{"formula": "L12 AuPd3", "xc": "EAM (force field)", "volume [Å³/atom]": 15.3}
{"formula": "SrB6", "sg": "Pm-3m", "xc": "PET-OMAD-S (machine-learned potential)", "volume [Å³/atom]": 10.4}
{"formula": "monoclinic TiGeSiO6", "sg": "P2", "xc": "DFT (r2SCAN)", "volume [Å³/atom]": 16.6}
{"formula": "Cd2SSe", "sg": "R-3m", "xc": "PBE+D3(BJ)", "volume [Å³/atom]": 21.2}
{"formula": "La2YScO6", "sg": "Amm2", "xc": "DFT (PBEsol)", "volume [Å³/atom]": 14.7}
{"formula": "trigonal WMo3S4Se4", "sg": "P3m1", "case": "+1.2% biaxial strain in the (0001) plane", "xc": "GFN1-xTB (tight binding)", "remark": "doubtful: it relaxed to a cell whose proportions differ from the given one's by over 8%", "volume [Å³/atom]": 19.0}
{"formula": "cubic Cu2O", "sg": "Pn-3m", "xc": "DFT (PBE)", "volume [Å³/atom]": 13.3, "experiment": "volume 12.97 Å³/atom (diffraction)"}
{"formula": "trigonal ordered K0.5Na0.5Cl", "sg": "P-3m1", "xc": "DFT (PBE)", "volume [Å³/atom]": 27.5}